r²SCAN+U gives triclinic NaMnFeO3 in P1, #1 a largest atomic moment of 3.95 μB, a magnetisation of 0.00 T and a lead of parallel spins over the best other order of -148.9 meV per magnetic atom. Experiment gives NiFe2O4 (inverse spinel, Fd-3m) an ordered moment of 4.86 μB (for Fe, tetrahedral A site, neutron diffraction). Experiment gives NiFe2O4 (spinel, Fd-3m) a saturation magnetisation of 0.34 T (saturation). r²SCAN+U gives orthorhombic NiFe2O4 in Pmma, #51 a largest atomic moment of 3.87 μB, a magnetisation of 0.00 T and a lead of parallel spins over the best other order of -199.9 meV per magnetic atom. r²SCAN+U gives hexagonal MnV4O5 in P6_3/mmc, #194 a largest atomic moment of 4.15 μB, a magnetisation of 0.00 T and a lead of parallel spins over the best other order of -418 meV per magnetic atom. DFT-r2SCAN gives monoclinic NiRhSe4 in P2/m, #10 a largest atomic moment of 0.99 μB, a magnetisation of 0.00 T, a size of the spin polarisation at Fermi level of 0.00 % and a lead of parallel spins over the best other order of -44.4 meV per magnetic atom. r²SCAN+U gives rhombohedral CuFeF6 in R32, #155 a largest atomic moment of 4.04 μB, a magnetisation of 0.00 T and a lead of parallel spins over the best other order of -176 meV per magnetic atom. r²SCAN+U+rVV10 gives YBiCoO6 in P-1 a largest atomic moment of 0.55 μB, a magnetisation of 0.00 T and a lead of parallel spins over the best other order of -29 meV per magnetic atom. DFT-r2SCAN predicts that tetragonal MgOs2O6 in P4_2/mnm, #136 has a largest atomic moment of 1.03 μB, a magnetisation of 0.00 T and a lead of parallel spins over the best other order of -145 meV per magnetic atom. DFT-r2SCAN gives hexagonal Th2Fe2In in P-6m2, #187 a largest atomic moment of 1.51 μB, a magnetisation of 0.00 T, a size of the spin polarisation at Fermi level of 0.00 % and a lead of parallel spins over the best other order of -5.1 meV per magnetic atom. DFT-r2SCAN predicts that hexagonal Fe3Sb in P6_3/mmc, #194 has a largest atomic moment of 2.78 μB, a magnetisation of 1.65 T, a size of the spin polarisation at Fermi level of 34 % and a lead of parallel spins over the best other order of 46 meV per magnetic atom. DFT-r2SCAN gives Rh2Nb4O15 in C2/c a largest atomic moment of 0.64 μB, a magnetisation of 0.00 T and a lead of parallel spins over the best other order of -82 meV per magnetic atom. DFT-r2SCAN gives orthorhombic Sc3Fe2CoGe3 in Pnma, #62 a largest atomic moment of 2.77 μB, a magnetisation of 0.00 T, a size of the spin polarisation at Fermi level of 0.00 % and a lead of parallel spins over the best other order of -4.1 meV per magnetic atom. In experiments on FeO (Fm-3m), the ordered moment is 4.03 μB (for Fe, for the composition Fe₀.₉₉O, at 8 K, by neutron diffraction, on a powder). DFT-r2SCAN gives FeO in I-4m2 a largest atomic moment of 3.14 μB, a magnetisation of 0.00 T and a lead of parallel spins over the best other order of -50.6 meV per magnetic atom. DFT-r2SCAN predicts that orthorhombic Sr2CoSe4 in Pbcm, #57 (remark: the magnetic order is undecided) has a largest atomic moment of 2.18 μB, a magnetisation of 0.00 T and a lead of parallel spins over the best other order of -80 meV per magnetic atom. r²SCAN+D4 predicts that monoclinic C14H8N2Se in P2_1, #4 has a largest atomic moment of 0.07 μB, a magnetisation of 0.00 T and a lead of parallel spins over the best other order of 2 meV per magnetic atom. r²SCAN+U+rVV10 predicts that monoclinic Mn2WO7 in Cc, #9 has a largest atomic moment of 2.47 μB, a magnetisation of 0.00 T and a lead of parallel spins over the best other order of -3 meV per magnetic atom. DFT-r2SCAN predicts that tetragonal V2GaSn in P4/mmm, #123 has a largest atomic moment of 2.43 μB and a lead of parallel spins over the best other order of -289 meV per magnetic atom. Experiment gives CoO (Fm-3m) an ordered moment of 3.8 μB (for Co, bulk). r²SCAN+U gives hexagonal CoO a largest atomic moment of 2.46 μB, a magnetisation of 0.00 T and a lead of parallel spins over the best other order of -56 meV per magnetic atom. r²SCAN+U+rVV10 gives monoclinic NiCo2SnO6 in Pc, #7 a largest atomic moment of 1.64 μB, a magnetisation of 0.00 T and a lead of parallel spins over the best other order of -19 meV per magnetic atom. In experiments on CaCrO3 (Pnma), the ordered moment is 1.2 μB (for Cr, at a low temperature, by neutron diffraction, on a powder). r²SCAN+U gives tetragonal CaCrO3 in P4/mbm, #127 a largest atomic moment of 1.61 μB, a magnetisation of 0.00 T and a lead of parallel spins over the best other order of -50 meV per magnetic atom. r²SCAN+U predicts that cubic ScMo3O6 in Ia-3, #206 has a largest atomic moment of 1.72 μB, a magnetisation of 0.00 T and a lead of parallel spins over the best other order of -46 meV per magnetic atom. r²SCAN+rVV10 predicts that trigonal CrZrSe3F in P3m1, #156 (remark: the magnetic order is undecided) has a largest atomic moment of 2.99 μB, a magnetisation of 0.30 T and a lead of parallel spins over the best other order of 0.0 meV per magnetic atom. r²SCAN+U gives Pt2CrTiO6 in Cmmm a largest atomic moment of 2.26 μB, a magnetisation of 0.23 T, a size of the spin polarisation at Fermi level of 24 % and a lead of parallel spins over the best other order of 4 meV per magnetic atom. DFT-r2SCAN gives cubic ScTi3O6 in Ia-3, #206 (remark: the magnetic order is undecided) a largest atomic moment of 0.68 μB, a magnetisation of 0.31 T, a size of the spin polarisation at Fermi level of 94 % and a lead of parallel spins over the best other order of 3 meV per magnetic atom. DFT-r2SCAN gives tetragonal FeCoAu2 in P4/nmm, #129 (remark: the magnetic order is undecided) a largest atomic moment of 3.17 μB, a magnetisation of 0.97 T, a size of the spin polarisation at Fermi level of 18 % and a lead of parallel spins over the best other order of 0.0 meV per magnetic atom. DFT-r2SCAN gives orthorhombic LuFe4Si2 in Cmmm, #65 a largest atomic moment of 2.47 μB, a magnetisation of 1.05 T and a size of the spin polarisation at Fermi level of 45 %. r²SCAN+rVV10 predicts that orthorhombic Mn2VS3 in Cmcm, #63 has a largest atomic moment of 4.20 μB, a magnetisation of 0.00 T and a lead of parallel spins over the best other order of -229 meV per magnetic atom. DFT-r2SCAN predicts that triclinic Li2SrCr2Se5 in P1, #1 (remark: the magnetic order is undecided) has a largest atomic moment of 2.95 μB, a magnetisation of 0.32 T and a lead of parallel spins over the best other order of 0.0 meV per magnetic atom. DFT-r2SCAN predicts that monoclinic MnFe3B8 in Pm, #6 (remark: the magnetic order is undecided) has a largest atomic moment of 0.30 μB, a magnetisation of 0.13 T, a size of the spin polarisation at Fermi level of 90 % and a lead of parallel spins over the best other order of 0.0 meV per magnetic atom. DFT-r2SCAN gives rhombohedral CsBeVS3 in R3m, #160 (remark: the magnetic order is undecided) a largest atomic moment of 1.79 μB, a magnetisation of 0.19 T and a size of the spin polarisation at Fermi level of 100 %. r²SCAN+U gives monoclinic CsCu6F18 in P2/m, #10 a largest atomic moment of 1.18 μB, a magnetisation of 0.00 T and a lead of parallel spins over the best other order of -132 meV per magnetic atom. DFT-r2SCAN gives orthorhombic CoPtSi in Pnma, #62 a largest atomic moment of 0.77 μB, a magnetisation of 0.22 T, a size of the spin polarisation at Fermi level of 44 % and a lead of parallel spins over the best other order of 9 meV per magnetic atom. DFT-r2SCAN predicts that orthorhombic Sc5Ge2 in Pmc2_1, #26 has a largest atomic moment of 0.26 μB, a magnetisation of 0.00 T, a size of the spin polarisation at Fermi level of 0.00 % and a lead of parallel spins over the best other order of -4 meV per magnetic atom.